{"formula": "rhombohedral Ge2SeTe", "sg": "R3m, No. 160", "case": "R3m order with 40% unlike pairs", "xc": "r2SCAN+rVV10", "atomic volume [Å³/atom]": 26.8}
{"formula": "LaRh3B", "sg": "Pm-3m", "xc": "r2SCAN+rVV10", "atomic volume [Å³/atom]": 15.4, "expt.": "volume = 15.27 Å³/atom (diffraction)"}
{"formula": "monoclinic LiYI4", "sg": "P2/m, No. 10", "xc": "PET-OMat-S+D3(BJ) (machine-learned potential)", "atomic volume [Å³/atom]": 35.9}
{"formula": "tetragonal Ti2Rh", "sg": "I4/mmm, No. 139", "case": "+3% uniaxial strain along [001]", "xc": "MS-PBEl", "atomic volume [Å³/atom]": 15.5}
{"formula": "trigonal CdZn7O8", "sg": "P3m1, No. 156", "case": "+2% biaxial strain in the (11-20) plane", "xc": "MACE-MPA-0 (machine-learned potential)", "atomic volume [Å³/atom]": 13.2}
{"formula": "tetragonal Ca2Cu3AlGa4", "sg": "P-4m2, No. 115", "xc": "PBEsol", "atomic volume [Å³/atom]": 17.7}
{"formula": "antifluorite dilithium telluride", "sg": "Fm-3m, No. 225", "xc": "MACE-MPA-0 (machine-learned potential)", "atomic volume [Å³/atom]": 23.0, "expt.": "volume = 22.93 Å³/atom (diffraction)"}
{"formula": "Lu4FeZn3", "sg": "P4/mmm", "xc": "HSE06", "atomic volume [Å³/atom]": 20.5}
{"formula": "tetragonal LaNiGa3", "sg": "I4mm, No. 107", "case": "+0.75% uniaxial strain along [001]", "xc": "PET-OMat-S (machine-learned potential)", "atomic volume [Å³/atom]": 19.1}
{"formula": "CsTaBr6", "sg": "C2/m", "xc": "vdW-DF-C09", "remark": "doubtful: it relaxed to a cell whose proportions differ from the given one's by over 8%", "atomic volume [Å³/atom]": 33.1}
{"formula": "tetragonal Ag2AlGaSe4", "sg": "I-4, No. 82", "case": "+0.8% biaxial strain in the (001) plane", "xc": "r²SCAN", "atomic volume [Å³/atom]": 24.8}
{"formula": "monoclinic CoVRhSe4", "sg": "Cm, No. 8", "xc": "PET-OMat-S (machine-learned potential)", "atomic volume [Å³/atom]": 17.5}
{"formula": "monoclinic Pd4AuCuSn4", "sg": "Pm, No. 6", "case": "+2.4% uniaxial strain along [010]", "xc": "PBEsol", "atomic volume [Å³/atom]": 18.7}
{"formula": "hexagonal Mn4AlC2As", "sg": "P-6m2, No. 187", "case": "no spin", "xc": "GAM", "atomic volume [Å³/atom]": 10.4}
{"formula": "MnAl12", "sg": "Im-3", "xc": "MACE-MPA-0 (machine-learned potential)", "atomic volume [Å³/atom]": 15.7}
{"formula": "orthorhombic Mn3P", "sg": "Cmcm, No. 63", "case": "-0.8% uniaxial strain along [010]", "xc": "MACE-MPA-0 (machine-learned potential)", "atomic volume [Å³/atom]": 11.5, "expt.": "unstrained Mn3P (I-4): volume = 12.13 Å³/atom (diffraction)"}
{"formula": "trigonal Ag8Li", "sg": "P-3m1, No. 164", "case": "-0.75% uniaxial strain along [0001]", "xc": "PBEsol", "atomic volume [Å³/atom]": 16.4}
{"formula": "rhombohedral Ga6AlN3As4", "sg": "R3m, No. 160", "xc": "PET-OMat-S (machine-learned potential)", "atomic volume [Å³/atom]": 18.2}
{"formula": "orthorhombic SrHgGeSe4", "sg": "Ama2, No. 40", "xc": "r²SCAN", "atomic volume [Å³/atom]": 28.5, "expt.": "volume = 27.61 Å³/atom (293 K, diffraction)"}
{"formula": "Co4CuIn", "sg": "F-43m", "case": "spins parallel", "xc": "PBEsol", "atomic volume [Å³/atom]": 12.4}
{"formula": "CdAlBr5", "sg": "Immm", "xc": "HSE06", "atomic volume [Å³/atom]": 30.5}
{"formula": "rhombohedral Sc2Rh4ZnGe", "sg": "R-3m, No. 166", "xc": "PBEsol", "atomic volume [Å³/atom]": 14.5}
{"formula": "orthorhombic aluminium arsenide (AlAs)", "sg": "Cmcm, No. 63", "xc": "WC", "atomic volume [Å³/atom]": 18.2, "expt.": "AlAs (F-43m): volume = 22.67 Å³/atom (diffraction)"}
{"formula": "tetragonal NaMg4PAs2", "sg": "P4/mmm, No. 123", "xc": "OFR2", "atomic volume [Å³/atom]": 22.8}
{"formula": "USbBi", "sg": "P4/nmm", "case": "+2.4% biaxial strain in the (001) plane", "xc": "PBEsol", "atomic volume [Å³/atom]": 28.2}
{"formula": "rhombohedral CsBiCl6", "sg": "R-3m, No. 166", "xc": "WC", "atomic volume [Å³/atom]": 33.6}
{"formula": "monoclinic C4H7N3Se2", "sg": "P21/c, No. 14", "xc": "HSE06+D3", "remark": "doubtful: the cells may differ in a second way, such as a distortion that only some of them made, so their differences needn't come from the stated change", "atomic volume [Å³/atom]": 11.9}
{"formula": "HfO2", "sg": "Pca21", "case": "-2.25% uniaxial strain along [001]", "xc": "r²SCAN", "atomic volume [Å³/atom]": 11.0, "expt.": "unstrained HfO2 (P21/c): volume = 11.53 Å³/atom (diffraction)"}
{"formula": "PuIr3B2", "sg": "P6/mmm", "xc": "LDA", "atomic volume [Å³/atom]": 12.9}
{"formula": "monoclinic C6H6IP", "sg": "P21/m, No. 11", "xc": "PET-OMat-S+D3(BJ) (machine-learned potential)", "atomic volume [Å³/atom]": 12.9}
{"formula": "rhombohedral perovskite potassium metaniobate", "case": "-3% biaxial strain in the (11-20) plane", "xc": "PET-OMAD-S (machine-learned potential)", "atomic volume [Å³/atom]": 12.4, "expt.": "unstrained KNbO3 (P4mm): volume = 12.98 Å³/atom (diffraction)"}
{"formula": "Pb3MoO6", "sg": "C2/m", "case": "-1% biaxial strain in the (001) plane", "xc": "PET-MAD-S 1.6 (machine-learned potential)", "atomic volume [Å³/atom]": 15.4}